Compound & Space group & Case & Theory & Result & observed \\
\hline
orthorhombic AuKS & Cmcm, no. 63 & - & WC & formation enthalpy -0.74 eV per atom & - \\
rhombohedral Au3RbK2Sb2 & R3m, no. 160 & - & DFT-PBEsol & compression modulus 21 GPa & - \\
orthorhombic SbVTe4(100) surface & Pmn21, no. 31 & thickness t = 7.2 Å & PET-OMAD-S (machine-learned potential) & specific surface energy 0.28 J m⁻² & - \\
Li5Sn2 & R-3m & neutral Li vacancy (next to 5 Li and 3 Sn), 28-atom cell, Sn-rich & MACE-MPA-0 (machine-learned potential) & defect formation energy 0.36 eV & - \\
cassiterite (stannic oxide) & - & - & DFT-PBE & computed electronic band gap 0.63 eV & band gap 3.8 eV (rutile, powder, UV-vis-NIR diffuse reflectance) \\
TiSi & Cmmm & (100) surface, 10.9 Å film & DFT-PBEsol & workfunction 3.90 eV & - \\
chalcopyrite CdSnAs2 & I-42d & (110) surface, 8.6 Å film & DFT-PBEsol & electron affinity (EA) 4.35 eV & CdSnAs2 (I-42d): electron affinity 4.9 eV \\
trigonal WSiC2 & P3m1, no. 156 & - & vdW-DF-C09 & N(E) within ~0.4 eV of EF 0.340 states/eV per atom & - \\